Mg2Zn3Se5 in I-4m2, No. 119 / DFT (PBEsol) / Θ_D (elastic): 254.2 K
ZrSe in P4/nmm, No. 129 / hybrid DFT (HSE06) / D(E) averaged from about 0.2 eV below to about 0.2 eV above E_F: 0.531 states/eV per atom / avg. Fermi velocity v_F: 3.037 10⁵ m/s
LiNbO3-type LiTaO3, +1.5% biaxial strain parallel to (0001) / DFT (r2SCAN) / calculated electronic band gap: 4.24 eV [experimental value: unstrained LiTaO3 (R3c): band gap 4.8 eV (powder, UV-vis diffuse reflectance)]
SiTe2 in Fd-3m / hybrid DFT (HSE06) (remark: doubtful) / D(E) averaged from about 0.4 eV below to about 0.4 eV above E_F: 0.408 states/eV per atom
MgCaS2 in R-3m, No. 166 / r²SCAN+SOC / formation energy: -2.06 eV/atom
Ir2PtCuAl2 in C2, No. 5 / PET-OMat-S (machine-learned potential) / minimum optical phonon frequency ω_min at the Γ point (imaginary modes negative): 73.96 cm-1
Hf2TiSe3Te3 in P3m1, No. 156, at 0.5 gigapascals / PBEsol+DMFT / maximum long-time d-shell magnetic moment in the paramagnetic phase: 0.114 μB / maximum instantaneous local moment of a d shell: 1.529 μB / quasiparticle mass renormalisation: 1.091
Bi2SnO5 in Cmc21 / hybrid DFT (HSE06) / calculated electronic band gap: 3.05 eV
Be2Si2P3Sb in C2 / DFT (PBEsol) / formation energy: -0.22 eV/atom
Sr2AsCl in R-3m, No. 166, +1% biaxial strain parallel to (0001) / DFT-LDA (remark: without LO-TO splitting) / highest Γ-point phonon frequency: 165 cm-1
FeGa2Al6 in P-62m, No. 189 / DFT (PBEsol) / D(E) averaged from about 0.2 eV below to about 0.2 eV above E_F: 0.292 states/eV per atom / spin polarisation of the electronic states near the Fermi level: 8.01 % / G_Hill: 47.70 GPa / Hill-averaged Young's modulus: 121.8 GPa / C11: 180.7 GPa / C12: 62.31 GPa
LiO2Cl in Cmcm, No. 63, at 3 gigapascals / r²SCAN+D3(BJ) / cell volume per atom: 12.3 Å3/atom [experimental value: LiO2Cl (P42/ncm) at ambient pressure: volume 14.35 Å³/atom (293 K, diffraction)]
L12 Au3Cu, +1.2% shear deformation between [110] and [001] / DFT (r2SCAN) / mean NN distance: 2.824 Å / shortest Cu–neighbor distance in the first coordination shell: 2.824 Å / longest Cu bond length in the first coordination shell: 2.848 Å
K3LiO2 in Pn-3m, No. 224 / DFT (PBEsol) / cell volume per atom: 19.0 Å3/atom
NaAlS2 in C2, No. 5 / r²SCANh / calculated lowest direct bandgap: 4.564 eV
NbPt2 in Immm, No. 71, at the lattice parameters of NbCo2 / DFT (PBEsol) / D(E) averaged from about 0.2 eV below to about 0.2 eV above E_F: 0.456 states/eV per atom / avg. Fermi velocity v_F: 6.883 10⁵ m/s
InAl5N6 in P31m, No. 157 / DFT (r2SCAN) (remark: without LO-TO splitting) / highest Γ-point phonon frequency: 781 cm-1
LiCa2AgF6 in R3, No. 146 / DFT (PBEsol) / G_Hill: 19.35 GPa / Hill-averaged Young's modulus: 52.21 GPa / C11: 92.94 GPa / C12: 53.65 GPa / C13: 43.71 GPa
W3Cr in Fm-3m, No. 225 / DFT (PBEsol) (remark: doubtful) / avg. Fermi velocity v_F: 3.934 10⁵ m/s
Sc2InC in R3m, No. 160 / DFT (PBEsol) / cell volume per atom: 18.0 Å3/atom
MgZn3Se3Te in Amm2, No. 38, (001) in-plane biaxial strain of +3%, no out-of-plane cell relaxation / PET-OMAD-S (machine-learned potential) / strain energy E_s: 15.12 meV/atom / mean biaxial stress (tension positive): 3.068 GPa
CaInAlSe4 in I-4, No. 82 / PET-OMat-S (machine-learned potential) (remark: without LO-TO splitting) / highest Γ-point phonon frequency: 366 cm-1
NiIn2 in P4/mmm, No. 123 / r²SCAN+rVV10 / D(E) averaged from about 0.2 eV below to about 0.2 eV above E_F: 0.502 states/eV per atom / avg. Fermi velocity v_F: 7.525 10⁵ m/s
LaPtZn2 in R3m, No. 160 / DFT (r2SCAN) / formation energy: -0.71 eV/atom
Nb2Cu in P21/m, No. 11, at the lattice parameters of V2Cu / DFT (r2SCAN) (remark: without LO-TO splitting) / highest Γ-point phonon frequency: 337 cm-1
MgZr2Pd3 in P4/mmm, No. 123 / DFT-LDA / cell volume per atom: 16.9 Å3/atom
Cu2Al2TeSeS2 in P1, No. 1 / SOGGA / direction-averaged hole mass m_h (harmonic mean): 0.367 m0 / mixing enthalpy with respect to C2 Cu2Al2SeS3 and C2 Cu2Al2Te3Se: 20.42 meV/atom
Sc2GeO4 in R-3m, No. 166 / DFT-LDA / cell volume per atom: 13.7 Å3/atom
BeCd3S4 in I-42m, No. 121 / DFT (r2SCAN) / static ε_r: 9.1
AlGe2Sb in I-42d, No. 122 / QSGW / calculated electronic band gap: 0.90 eV
LiAlS2O8 in C2/m, No. 12 / DFT (r2SCAN) / calculated electronic band gap: 6.70 eV
Pb3CdTe2S2 in Pmmm, No. 47 / GAM / formation energy: -0.22 eV/atom